DFT (PBEsol) predicts that tetragonal Ba2 N2 Zn1 in I4/mmm, no. 139 has a cell volume per atom of 21.9 A^3/atom. In experiments on it, the volume is 22.51 Å³/atom (diffraction).
DFT (PBE) predicts that 3C-SiC ((110)-plane biaxial strain: +1%) has a cell volume per atom of 10.7 A^3/atom. When unstrained SiC (F-43m) is measured, the volume is 10.35 Å³/atom (diffraction).
DFT (PBE) gives zinc-blende GaAs in F-43m a cell volume per atom of 24.0 A^3/atom. As measured, GaAs (F-43m) has a volume of 22.59 Å³/atom (diffraction).
DFT (PBE) predicts that hexagonal N3 Nb2 Ta1 in P-6m2, no. 187 has a cell volume per atom of 10.9 A^3/atom.
DFT (PBEsol) predicts that akimotoite (MgSiO3) in R-3, no. 148 (at p = 6 GPa) has a cell volume per atom of 8.6 A^3/atom. Experiment gives MgSiO3 (R-3) at ambient pressure a volume of 8.75 Å³/atom (diffraction).
PBE+D3 predicts that rock salt CaS has a cell volume per atom of 22.8 A^3/atom. Measurements on CaS (Fm-3m) find a volume of 23.03 Å³/atom (diffraction).
DFT (r2SCAN) gives α-Zr in P63/mmc (at 6 GPa) a cell volume per atom of 22.2 A^3/atom. Experimentally, Zr (P63/mmc) at ambient pressure has a volume of 23.28 Å³/atom (diffraction).
PET-OMat-S (machine-learned potential) predicts that AlPSe4 in I-4 has a cell volume per atom of 27.9 A^3/atom.